{"compound": "Ti₂VO₆", "space_group": "C2/m", "system": "(10-3) surface plane", "method": "r2SCAN+rVV10", "surface formation energy [J/m²]": 0.85}
{"compound": "NaY3Sc4Si3Te", "space_group": "P4/nmm", "method": "r2SCAN", "elongation of the equilibrium morphology": 1, "degree of flatness of the equilibrium particle shape": 4.61, "fractional area of the dominant set of symmetry-equivalent faces on the Wulff polyhedron [%]": 71, "area-averaged γ of the equilibrium crystal shape (ECS) [J/m²]": 0.47, "ΔE_f (5 nm particle) [eV atom⁻¹]": -0.643, "sphericity (Wulff construction)": 0.64}
{"compound": "Nd₃Ni₂In₂Sn₅", "space_group": "Cmmm", "method": "r2SCAN", "density [g/cm3]": 7.96, "energy relative to competing phases [meV/atom]": 12, "Fermi-level density of states [per eV per atom]": 0.45}
{"compound": "Cu₂Cd₅", "space_group": "Ibam", "method": "r2SCAN", "mean atomic volume [Å^3/atom]": 18.5}
{"compound": "ordered Hf₁.₅Ti₀.₅N", "space_group": "Amm2", "system": "(131) surface plane", "method": "r2SCAN", "surface formation energy [J/m²]": 2.44}
{"compound": "In₄SeS₄", "space_group": "Cm", "method": "r2SCAN+rVV10", "net magnetization [Bohr magnetons per atom]": 0.00}
{"compound": "KHf₁₀O₂N₉", "space_group": "P-3m1", "method": "r2SCAN", "mean atomic volume [Å^3/atom]": 12.0}
{"compound": "La₃Y₅Al₈O₂₄", "space_group": "Pm", "method": "r2SCAN", "mean atomic volume [Å^3/atom]": 10.5}
{"compound": "K₈Ag₈Mg₈HfSn₇O₃₂", "space_group": "P1", "system": "point defect Pd_Ag", "method": "the study of a defect (r2SCAN+rVV10, along one configuration coordinate)", "acceptor emission bandwidth at RT [eV]": 0.36}
{"compound": "Cs3YRu4Si2P2", "space_group": "P4/mmm", "method": "HSE06", "calculated band-gap energy [eV]": 0.00}
{"compound": "NiAs-type barium oxide", "method": "r2SCAN", "calculated band-gap energy [eV]": 2.90, "measured": "BaO (rocksalt, Fm-3m): band gap 4.0 eV"}
{"compound": "Al7BN8", "space_group": "Cm", "method": "r2SCAN+rVV10", "net magnetization [Bohr magnetons per atom]": 0.00}
{"compound": "MgReN₂", "space_group": "P6₃/mmc", "method": "r2SCAN", "mean atomic volume [Å^3/atom]": 9.7}
{"compound": "ZnMo₂O₄", "space_group": "Pmma", "method": "r2SCAN+U", "mean atomic volume [Å^3/atom]": 12.1}
{"compound": "Cu2BeSnS4", "space_group": "I-4", "method": "DD-r2SCANH with spin-orbit coupling", "calculated band-gap energy [eV]": 1.69}
{"compound": "chalcopyrite zinc germanium phosphide", "method": "QSGW with the vertex", "QP energy gap at the vertex-corrected QSGW level [eV]": 2.09, "smallest direct gap in vertex-corrected quasiparticle self-consistent GW [eV]": 2.18, "measured": "band gap 2.0 eV (single crystal, absorption edge and electroreflectance), smallest direct gap 2.37 eV (chalcopyrite, 300 K, A transition, pseudodirect material)"}